First-principles data

1. orthorhombic Au2S2SeSi (space group Imm2): r²SCAN (remark: doubtful: it relaxed to a cell whose proportions differ from the given one's by over 8%) volume 22.8 Å³/atom
2. HfTa2W8 (space group C2/m), +1.5% uniaxial strain along [001]: PET-OMat-S (machine-learned potential) volume 16.9 Å³/atom
3. monoclinic PtS6Te2 (space group C2/m), +0.75% axial strain in the [010] direction: PET-MAD-S 1.6+D3(BJ) (machine-learned potential) volume 23.2 Å³/atom
4. rhombohedral Hg4Te5Zn (space group R-3m): r²SCAN volume 27.4 Å³/atom
5. trigonal S3Se2TeZr3 (space group P3m1), -0.8% isotropic strain within the (0001) plane: r²SCAN+D3(BJ) volume 24.6 Å³/atom
6. tetragonal Ca3PbSe4 (space group P4/mmm): vdW-DF-cx volume 26.8 Å³/atom
7. hexagonal BiNaRb2 (space group P63/mmc): r²SCAN+D4 volume 43.2 Å³/atom
8. monoclinic C8H4N2 (space group P21/c): HSE06+D3 volume 11.4 Å³/atom; vs lab value: volume = 11.77 Å³/atom (293 K, diffraction)